Simulation summary

ordered CdS0.5Se0.5 in No. 166 | PW91 | mean atomic volume: 22.3 Å³ per atom
ZnLa2TiO6 in No. 148 | PET-OMat-S (machine-learned potential) | mean atomic volume: 12.6 Å³ per atom; vs experiment: ZnLa2TiO6 (P21/c): volume 12.33 Å³/atom (diffraction)
AgBSi in No. 194, at a pressure of 10 GPa | PET-OMAD-S (machine-learned potential) | mean atomic volume: 12.8 Å³ per atom
wurtzite HgTe in No. 186 | PET-OMat-S (machine-learned potential) | mean atomic volume: 37.0 Å³ per atom; vs experiment: HgTe (F-43m): volume 33.85 Å³/atom (diffraction)
BaCrSb2 in No. 139, -2.25% uniaxial strain parallel to [001] | PBEsol | mean atomic volume: 28.3 Å³ per atom
Au3Cu3Sn2 in No. 187 | PBE | mean atomic volume: 17.6 Å³ per atom
GeSc2Se2Te2 in No. 160 | rVV10 | mean atomic volume: 27.2 Å³ per atom
SrCaRu2O6 in No. 44, +1.5% uniaxial strain parallel to [100] | r2SCAN | mean atomic volume: 11.9 Å³ per atom
VReIr6 in No. 187, (10-10)-plane biaxial strain: -1.5% | PBE | mean atomic volume: 14.0 Å³ per atom
AgInCr2O8 in No. 82, (001)-plane biaxial strain: +0.8% | PBE (remark: doubtful) | mean atomic volume: 12.0 Å³ per atom
Pb4As2O in No. 139 | PBEsol | mean atomic volume: 25.3 Å³ per atom
Mo3TlTe3 in No. 176, (10-10)-plane biaxial strain: -1.5% | PBEsol | mean atomic volume: 24.7 Å³ per atom; vs experiment: unstrained Mo3TlTe3 (P63/m): volume 25.20 Å³/atom (diffraction)
WMoSe4 in Pmmn, +1% uniaxial strain along [010] | MACE-MPA-0+D3(BJ) (machine-learned potential) | mean atomic volume: 20.8 Å³ per atom
CoB in No. 62 | PET-OMat-S (machine-learned potential) | mean atomic volume: 7.8 Å³ per atom; vs experiment: volume 7.86 Å³/atom (diffraction)
YInAlP3 in I4mm | PBE | mean atomic volume: 20.5 Å³ per atom
Mg2YPO6 in No. 9 | MACE-MPA-0 (machine-learned potential) | mean atomic volume: 11.8 Å³ per atom
CdZrNi2In in Cmmm, +0.5% uniaxial strain along [001] | MACE-MPA-0 (machine-learned potential) (remark: doubtful: it relaxed to a cell whose proportions differ from the given one's by over 8%) | mean atomic volume: 17.5 Å³ per atom
YSc4N5 in No. 87 | r2SCAN | mean atomic volume: 12.1 Å³ per atom
KLaSiS4 in P21/m | MACE-MPA-0 (machine-learned potential) | mean atomic volume: 26.8 Å³ per atom
Hg4ZnS5 in R3m | PET-MAD-S 1.6 (machine-learned potential) | mean atomic volume: 24.7 Å³ per atom
tetragonal Bi2Pd, -1.2% uniaxial strain parallel to [110] | optB88-vdW | mean atomic volume: 25.3 Å³ per atom; vs experiment: unstrained Bi2Pd (I4/mmm): volume 24.46 Å³/atom (diffraction)
Ta3Nb2VN6 in P3, +1.2% biaxial strain in the (0001) plane | PBE | mean atomic volume: 11.4 Å³ per atom
PtPdSi in F-43m, -1.5% biaxial strain in the (001) plane | BLYP | mean atomic volume: 16.7 Å³ per atom
Pb2ZrTiO6 in No. 225, at a pressure of 7.5 GPa | PBE | mean atomic volume: 13.0 Å³ per atom
NiMo in No. 123 | PBE | mean atomic volume: 13.2 Å³ per atom
ordered Ge0.75Si0.25 in No. 156, (0001)-plane biaxial strain: +0.75% | GFN1-xTB (tight binding) | mean atomic volume: 24.0 Å³ per atom
HfCoNi2Si4 in Pm, +0.8% uniaxial strain along [100] | PBE | mean atomic volume: 13.8 Å³ per atom
Co2ZrSi2 in No. 139, (001)-plane biaxial strain: +3% | PBEsol | mean atomic volume: 13.6 Å³ per atom
ordered Si0.5Ge0.125Sn0.375 in No. 3, (001)-plane biaxial strain: -3% | GFN1-xTB (tight binding) | mean atomic volume: 24.0 Å³ per atom
calcite-type GaBO3 in R-3c, +1.5% biaxial strain in the (0001) plane | PBE | mean atomic volume: 9.1 Å³ per atom; vs experiment: unstrained GaBO3 (R-3c): volume 8.53 Å³/atom (100 K, diffraction)
CuZnBiS4 in No. 82, at a pressure of 0.5 GPa | CHGNet 0.3.0 (machine-learned potential) | mean atomic volume: 23.1 Å³ per atom
SrAuAs in No. 194, (10-10)-plane biaxial strain: -1.5% | PBE | mean atomic volume: 24.9 Å³ per atom